Simulation summary

Q: What does BLYP give for Cr5Si3 [I4/mcm]?
A: The net magnetic moment μ is 0.00 μ_B/atom.

Q: What does HSEsol give for MgCu2-type YFe2?
A: The net magnetic moment μ is 1.30 μ_B/atom.
In the lab, it shows a saturation moment per atom of 0.97 μB.

Q: What does r2SCAN+D3 give for BaMnO3 [P63mc] (remark: in its own antiferromagnetic order)?
A: The net magnetic moment μ is 0.00 μ_B/atom.

Task: estimate the revPBE result for millerite (NiS).
Answer: net magnetic moment μ 0.00 μ_B/atom

Q: What does PBEsol give for cubanite (CuFe2S3) (remark: it relaxed far from the starting structure; in its own antiferromagnetic order)?
A: The net magnetic moment μ is 0.00 μ_B/atom.

Task: estimate the AM05 result for Sc2Al [P63/mmc].
Answer: net magnetic moment μ 0.00 μ_B/atom

Q: What does r2SCAN give for CoFe2O4 [Imma]?
A: The net magnetic moment μ is 0.43 μ_B/atom.
In the lab, CoFe2O4 (spinel, Fd-3m) shows a saturation moment per atom of 0.529 μB (0 K).

Task: estimate the MS2 result for GaMo4S8 [F-43m].
Answer: net magnetic moment μ 0.08 μ_B/atom

Q: What does optB86b-vdW give for Fe2MnGa [Fm-3m] (remark: in its own antiferromagnetic order)?
A: The net magnetic moment μ is 0.00 μ_B/atom.

Q: What does vdW-DF-cx give for cubic GaV4Se8?
A: The net magnetic moment μ is 0.38 μ_B/atom.
As measured, GaV4Se8 (rhombohedral lacunar spinel, R3m) has a saturation moment per atom of 0.06462 μB (single crystal, in a saturating field, SQUID magnetometry).

Q: What does HSE06 give for LiCrGe2O6 pyroxene?
A: The net magnetic moment μ is 0.30 μ_B/atom.

Task: estimate the optB88-vdW result for Ti3GeC2 [P63/mmc].
Answer: net magnetic moment μ 0.00 μ_B/atom